Calculated properties

formula, symmetry, case, functional, cell volume per atom [Å3/atom], experimental value
SnTaSr₂O₆, P4/mmm, -, LDA, 13.2, -
Pb₅Se₄Te, C2/m, P = 0.5 GPa, r²SCAN, 30.2, -
Ca3Pb3Nb4S16, C2/m, -, PET-OMAD-S (machine-learned potential), 25.7, -
Ga₂In₂P₃As, R3m, +3% (0001) biaxial strain, GFN1-xTB (tight binding), 25.2, -
Al2NP, R3m, -1.5% biaxial strain in the (0001) plane, PBEsol, 14.6, -
TiZrBa₂O₆, I4/mmm, -, r²SCAN, 13.8, -
SnAuNi₂, P4/mmm, +3.6% (001) biaxial strain, LDA, 14.1, -
Al₃LuLa₂O₉, Cmmm, -, PBE, 10.7, -
In2GaAlS6, P-6m2, at 2 GPa, PBE, 21.0, -
GaAs (gallium(III) arsenide), P6₃/mmc, -, LDA, 18.5, GaAs (F-43m): volume = 22.59 Å³/atom (diffraction)
Ba2HfO4, I4/mmm, -, SCAN, 16.6, -
Hf3ZrS6Se2, Cm, -, PBE+D3(BJ), 22.3, -
Al₂GaInN₄, Cm, -2% (001) biaxial strain, PBEsol, 11.6, -
VZrN₂, P4/mmm, -, PET-OMat-S (machine-learned potential), 10.7, -
SnSiO4, C2221, -, SevenNet-l3i5 (machine-learned potential), 17.5, -
Ta4N5, I4/m, -, PET-OMat-S (machine-learned potential), 11.3, -